FeSeCl7 (P1): calculated and measured properties

Volume
- calculated, r2SCAN+U+rVV10: 26.56 Å³/atom
- calculated, r2SCAN+rVV10: 26.42 Å³/atom
- expt.: 27.82 Å³/atom (diffraction)